Calculations on γ-magnesium hydride (-0.8% uniaxial strain along [010]) with HSE06 yield an average volume per atom of 9.8 A^3/atom. Experiment gives unstrained MgH2 (P42/mnm) a volume of 10.27 Å³/atom (diffraction). Calculations on W₂B₃ (tungsten boride) (Imm2, #44) with SevenNet-0 (machine-learned potential) yield an average volume per atom of 10.0 A^3/atom. Calculations on rocksalt yttrium monoselenide (Fm-3m, #225) with LDA yield an average volume per atom of 22.3 A^3/atom. In the lab, it shows a volume of 23.76 Å³/atom (diffraction). With PET-OMat-S (machine-learned potential), we obtain for Ti₄Ga₂Sn₅Ge (titanium gallium tin germanide) (Cm, #8) an average volume per atom of 19.6 A^3/atom. With r²SCAN, we obtain for Au2Pb (Fd-3m) an average volume per atom of 21.7 A^3/atom. Experiment gives Au2Pb (Fd-3m) a volume of 20.75 Å³/atom (diffraction). With rVV10, we obtain for C₄H₉P₇ (P2₁/m, #11) an average volume per atom of 14.9 A^3/atom. With PBEsol, we obtain for CuCdAlSe3 (Cm) an average volume per atom of 23.5 A^3/atom. With GFN1-xTB (tight binding), we obtain for Ga4Al3As7 (C2) (C2 order with 62% unlike pairs) an average volume per atom of 23.0 A^3/atom. Calculations on ordered CdSe₀.₈Te₀.₂ (R3m, #160) (-0.5% biaxial strain in the (11-20) plane) with HSE06 yield an average volume per atom of 30.0 A^3/atom. Calculations on Sr₄Zn intermetallic (I4/mmm, #139) (+1.2% biaxial strain in the (100) plane) with r²SCAN yield an average volume per atom of 45.6 A^3/atom. Calculations on CoInCu4 (Pm) with MACE-MPA-0 (machine-learned potential) yield an average volume per atom of 13.4 A^3/atom. With MEAM (force field), we obtain for CoCu₂ intermetallic (P-3m1, #164) (+3% biaxial strain in the (0001) plane) an average volume per atom of 12.0 A^3/atom. With r²SCAN, we obtain for NaLiSn₂Cl₆ (sodium lithium tin chloride) (R3, #146) an average volume per atom of 27.7 A^3/atom. Calculations on Sr2AuAsO6 (C2/m) with HSE06 yield an average volume per atom of 13.2 A^3/atom. Calculations on CBr₂Se₄ (Pna2₁, #33) (at 0.5 GPa) with MACE-MPA-0+D3(BJ) (machine-learned potential) (remark: doubtful: it relaxed to a cell whose proportions differ from the given one's by over 8%) yield an average volume per atom of 28.0 A^3/atom. When CBr2Se4 (Pna21) at ambient pressure is measured, the volume is 26.82 Å³/atom (diffraction). Calculations on TaCo (Pmma) with WC yield an average volume per atom of 13.7 A^3/atom. Calculations on KLaAs (Imm2) (at 2 GPa) with PBEsol yield an average volume per atom of 28.7 A^3/atom. Calculations on C7H3ClN2O2 (P-1) (at 6 GPa) with rVV10 yield an average volume per atom of 9.8 A^3/atom. Experimentally, C7H3ClN2O2 (P-1) at ambient pressure has a volume of 12.91 Å³/atom (294 K, diffraction). Calculations on Fe6IrPdAl8 (I4/mmm) with PET-OMat-S (machine-learned potential) yield an average volume per atom of 12.4 A^3/atom. Calculations on monoclinic copper germanium sulfide with r²SCAN yield an average volume per atom of 18.3 A^3/atom. With r²SCAN, we obtain for LaZnIn intermetallic (P6₃mc, #186) an average volume per atom of 25.8 A^3/atom. Calculations on Rb₂K₂MgBi₂ intermetallic (R-3m, #166) with r²SCAN yield an average volume per atom of 50.2 A^3/atom. Calculations on Y2AuMg (Fm-3m) with mBEEF yield an average volume per atom of 24.7 A^3/atom. Calculations on YRuAu (Imma) with r²SCAN yield an average volume per atom of 19.1 A^3/atom. Calculations on α-N (Pa-3) with HSE06+D3 (remark: doubtful: two programs disagree under rev-vdW-DF2) yield an average volume per atom of 21.3 A^3/atom. With r²SCAN, we obtain for MgTl₂P₂ (magnesium thallium phosphide) (P6₃/mmc, #194) an average volume per atom of 24.1 A^3/atom. Calculations on CSe2 (Pa-3) with rVV10 yield an average volume per atom of 28.9 A^3/atom. With r²SCAN, we obtain for beta-diniobium carbide (P-31m, #162) an average volume per atom of 14.0 A^3/atom. With SevenNet-l3i5 (machine-learned potential), we obtain for Ti₅FeZn₄ intermetallic (P4/mmm, #123) (remark: doubtful: it relaxed to a cell whose proportions differ from the given one's by over 8%) an average volume per atom of 15.1 A^3/atom. Calculations on SrCu₂SiS₄ (P-42c, #112) (at 1.5 GPa) with HSE06 yield an average volume per atom of 21.2 A^3/atom. Calculations on Ga3AlPAs3 (Pmm2) with r²SCAN yield an average volume per atom of 22.2 A^3/atom. Calculations on BeZnSi₂As₄ (I-42m, #121) with PBEsol yield an average volume per atom of 20.0 A^3/atom.